Simulation summary

We ran TPSS on PbSnSeTe (R3m) (-1.2% biaxial strain in the (0001) plane) and found that its energy relative to the unstrained structure is 1.903 meV per atom and its mean biaxial stress (tension positive) is -0.791 GPa. We ran LAK on GeTiO3 (Pm-3m) and found that its lowest zone-centre optic mode frequency (negative when imaginary) is -249.5 cm-1. We ran PBE on an ultrathin sheet of MoS2 (-1.6% uniaxial strain in its plane, at right angles to a shortest lattice vector) and found that its valence band maximum below the vacuum level is 5.93 eV. We ran PET-OMat-S (machine-learned potential) on Li2CuP (Cmcm) and found that its bulk elastic modulus is 43 GPa. When FeRu3Zn2Pb2 (I4mm) is calculated with PBE, the N(EF) is 0.883 states/eV per atom, the spin polarization ratio near the Fermi energy is -48.05 % and the highest spin moment of any atom is 2.582 Bohr magnetons. When beta-SnSe (Cmcm) (+1.5% biaxial strain in the (010) plane, other dimensions held) is calculated with rev-vdW-DF2, the mean nearest-neighbor separation is 2.732 angstrom, the shortest center-to-vertex distance in the Sn coordination polyhedron is 2.732 angstrom and the maximum first-shell Sn–neighbour separation r_max is 3.068 angstrom. We ran r2SCAN on rock-salt RbH (-0.75% biaxial strain in the (001) plane) and found that its calculated Eg^dir is 3.288 eV. In the lab, unstrained RbH (Fm-3m) shows an optical gap of 4.91 eV (at an unstated temperature, by optical transmission). When IrCu (P4/mmm) (on the lattice of AlCu) is calculated with LDA (remark: doubtful), the total magnetic moment per atom is 0.00 μB/atom. When In3GaSe2S2 (R3m) (+3% biaxial strain in the (0001) plane, other dimensions held) is calculated with PBE+D3(BJ), the energy relative to the unstrained structure is 12.78 meV per atom and the mean biaxial stress (tension positive) is 2.489 GPa. We ran PBEsol on TiO2(B) (C2/m) (+0.75% biaxial strain in the (100) plane) and found that its lattice constant a is 12.11 angstrom, its b-axis length is 3.762 angstrom, its c-axis length is 6.586 angstrom, its density is 3.705 g cm⁻³, its mean nearest-neighbor separation is 1.857 angstrom and its shortest center-to-vertex distance in the Ti coordination polyhedron is 1.771 angstrom. As measured, TiO2 (C2/m) has a = 12.197, b = 3.754, c = 6.535 Å (on the paper's own axes). As measured, unstrained TiO2 (TiO2(B), monoclinic, C2/m) has a density of 3.73 g/cm³. We ran SevenNet-l3i5 (machine-learned potential) on PbGe7 (Pmm2) and found that its volume per atom is 25.9 Å3/atom. We ran PBE on RbSbRu2O6 (P4/mmm) and found that its density is 6.772 g cm⁻³, its mean nearest-neighbor separation is 2.118 angstrom, its lattice constant a is 4.043 angstrom, its c-axis length is 7.583 angstrom and its average nearest-neighbor distance at the 12-coordinate Sb site is 2.660 angstrom. We ran r2SCAN on BaSe (P63/mmc) (at 0.5 GPa, started as wurtzite) and found that its volume per atom is 44.1 Å3/atom. In experiments on BaSe (Fm-3m) at ambient pressure, the volume is 35.94 Å³/atom (diffraction). We ran PBEsol on Hf2TiNbN4 (R3m) (+2% biaxial strain in the (0001) plane, other dimensions held) and found that its mean nearest-neighbor separation is 2.212 angstrom, its shortest center-to-vertex distance in the Nb coordination polyhedron is 2.226 angstrom and its maximum first-shell Nb–neighbour separation r_max is 2.249 angstrom. When Ge3Si3N8 (P-6) (-3% biaxial strain in the (0001) plane) is calculated with PBE, the calculated Eg^dir is 3.340 eV. When ZrTi2VC4 (Pmmm) (-3.6% biaxial strain in the (001) plane, other dimensions held) is calculated with vdW-DF-cx, the mean density of states in a window of roughly ±0.2 eV centred on EF is 0.286 states/eV per atom, the energy relative to the unstrained structure is 59.02 meV per atom and the mean biaxial stress (tension positive) is -27.55 GPa. When BeBr2 (Ibam) (+3% uniaxial strain along [001], other dimensions held) is calculated with HSE06@PBE, the calculated Eg^dir is 6.551 eV. We ran r2SCAN on GaAs (P63/mmc) (remark: doubtful: it includes the strain energy of another functional's geometry) and found that its ΔHf is -0.01 eV/atom. In the lab, GaAs (F-43m) shows a formation enthalpy of -71 kJ/mol, or -0.368 eV/atom (298 K). We ran rev-vdW-DF2 on Sn3PtSe8 (C2/m) (-0.5% biaxial strain in the (001) plane) and found that its calculated band-gap energy is 0.33 eV. When LiAuIn2Se4 (I-4) is calculated with HSE06@PBE, the calculated Eg^dir is 1.051 eV. We ran PBE on Ba3Cd2As4 (C2/m) and found that its shortest center-to-vertex distance in the Cd coordination polyhedron is 2.779 angstrom and its maximum first-shell Cd–neighbour separation r_max is 2.865 angstrom. When an ultrathin sheet of WSe2 (+0.5% biaxial strain in its plane) is calculated with PBEsol, the me* is 0.33 m₀. When an ultrathin sheet of WSSe is calculated with PBEsol, the ΔHf is -0.46 eV/atom. When AgCu2Sn (Pmn21) (-1% biaxial strain in the (001) plane) is calculated with PBE+rVV10L, the mean density of states in a window of roughly ±0.2 eV centred on EF is 0.282 states/eV per atom. When BaSrPb2O6 (P4/mmm) is calculated with PBE (remark: doubtful), the mean density of states in a window of roughly ±0.2 eV centred on EF is 0.138 states/eV per atom. When Co4HfZrSi4 (C2/m) (-1.6% biaxial strain in the (001) plane) is calculated with PBEsol, the volume per atom is 12.9 Å3/atom. When an ultrathin sheet of CdHgBr4 (+3.2% uniaxial strain in its plane, at right angles to a shortest lattice vector) is calculated with HSE06@PBE, the valence band maximum below the vacuum level is 7.82 eV. When ZnSnO2 (P4mm) is calculated with HSE06@PBE, the calculated Eg^dir is 2.175 eV. We ran r2SCAN on Zr4Al3C6 (P63/mmc) (-3% uniaxial strain along [0001]) and found that its average Poisson strain is 0.572 %. When Al2PAs (P-4m2) (+3.6% shear strain between [100] and [001]) is calculated with LDA (remark: without LO-TO splitting), the ω_max(Γ) is 425 cm-1. We ran PBE on KScCd2F8 (Cm) and found that its me* is 0.70 m₀. We ran LDA on InAl2B3N6 (P-6m2) and found that its mean density of states in a window of roughly ±0.4 eV centred on EF is 0.056 states/eV per atom.